Simulation summary

GeSn$_2$N$_4$ (P2$_1$/m, No. 11), uniaxially strained by +1% along [001] | PBEsol | unit-cell parameter a: 8.507 Å | length of lattice vector b: 3.304 Å | c-axis length: 8.692 Å | density ρ: 5.715 g/cc | avg. NN distance r$_{NN}$: 1.923 Å | distance from nitrogen to the closest atom in its first coordination shell: 1.832 Å
ruthenium nickel silicide RuNi$_2$Si$_6$ (Immm, No. 71) | PBEsol | density ρ: 5.246 g/cc | avg. NN distance r$_{NN}$: 2.348 Å | unit-cell parameter a: 3.812 Å | length of lattice vector b: 5.540 Å | c-axis length: 11.60 Å | Ru-site bond length averaged over the 8 nearest neighbours: 2.426 Å
antiperovskite Rb3AuO (Pm-3m) | PW91 | polycrystalline shear modulus in the Voigt-Reuss-Hill approximation: 9.53 GPa | Young's modulus (Voigt–Reuss–Hill average): 23.82 GPa | elastic stiffness c11: 33.88 GPa | elastic stiffness c12: 6.79 GPa | elastic stiffness c44: 7.51 GPa
boron subphosphide (R-3m, No. 166) | LDA | orientationally averaged electronic relative permittivity ε$_r$,∞: 7.532 | direction-averaged n(0): 2.744 | signed birefringence (n$_ε$ − n$_ω$): 0.006; vs experimental value: refractive index = 2.8 (at 589 nm, in the basal plane, 300 K)
AsPN$_2$Cl$_4$ (Cm, No. 8), uniaxially strained by +3% along [010] | PBE+D3(BJ) | strain energy: 0.480 meV/atom | stress along the uniaxial loading direction (positive for tension): 0.331 GPa
Ti$_2$CoCu intermetallic (P4/mmm, No. 123), +1% (100) biaxial strain | PBEsol | total magnetic moment per atom: 0.1 μ_B/atom
potassium tin antimonide KSnSb (P6$_3$mc, No. 186) | PBEsol | V/N: 36 Å3/atom; vs experimental value: volume = 35.89 Å³/atom (diffraction)
Fe$_4$Co$_3$Ni intermetallic (Cmmm, No. 65) | EAM (force field) | V/N: 11 Å3/atom
ScIn2N3 (P3m1) | HSE06 | calculated direct gap E$_g$,dir: 1.702 eV
Ge5Sn (I-4m2) | PBEsol (remark: doubtful) | N(E) within ~0.2 eV of E$_F$: 0.047 states/eV per atom
theta-Al2Cu (I4/mcm) | PET-OMat-S (machine-learned potential) | V/N: 15 Å3/atom; vs experimental value: volume = 14.96 Å³/atom (diffraction)
bismuth titanium iron oxide Bi$_2$TiFeO$_6$ (Amm2, No. 38) | r2SCAN | V/N: 14 Å3/atom
ordered AlTe$_{0.5}$Se$_{0.25}$S$_{0.25}$ (P3m1, No. 156), +0.8% (0001) biaxial strain | PBE+D3(BJ) | calculated direct gap E$_g$,dir: 1.037 eV
TiCo2Bi (Fm-3m), on the lattice of TiCo2Sn | LDA | lowest zone-centre optic mode frequency (negative when imaginary): -58.40 1/cm
strontium hafnium tin oxide Sr$_2$HfSnO$_6$ (P4/mmm, No. 123) | WC | calculated direct gap E$_g$,dir: 3.010 eV
GeSi$_{13}$ (Cm, No. 8) | GFN1-xTB (tight binding) (remark: doubtful) | CBM effective mass: 0.34 m₀
Hg2SeTe (P3m1) | PBEsol | unit-cell parameter a: 4.477 Å | c-axis length: 7.337 Å | density ρ: 7.924 g/cc | avg. NN distance r$_{NN}$: 2.701 Å | distance from tellurium to the closest atom in its first coordination shell: 2.791 Å | first-shell Te bond distance (max.): 2.832 Å
Mn2SeTe (P-6m2), +1% biaxial strain in the (11-20) plane | LDA | total magnetic moment per atom: 0.0 μ_B/atom
ordered In$_{0.5}$Al$_{0.5}$N (P3m1, No. 156), -2% (0001) biaxial strain | PET-OMat-S (machine-learned potential) | lowest zone-centre optic mode frequency (negative when imaginary): 142.1 1/cm
GaB$_2$N$_2$P (P3m1, No. 156) | PBE | lowest zone-centre optic mode frequency (negative when imaginary): 212.7 1/cm
IrCo$_7$ intermetallic (Fmmm, No. 69) | vdW-DF-cx | total magnetic moment per atom: 1.4 μ_B/atom
GeSb$_2$STe$_3$, freestanding sheet | PET-OMat-S (machine-learned potential) | average two-dimensional elastic modulus E$_{2D}$: 54.22 N/m
CrMoO6 (P4/mmm) | r2SCAN | N(E) within ~0.2 eV of E$_F$: 0.628 states/eV per atom | largest local spin magnetic moment μ$_{spin}$: 0.549 μB
ordered AlP$_{0.4}$As$_{0.6}$ (R3m, No. 160) | LDA | calculated energy gap: 1.2 eV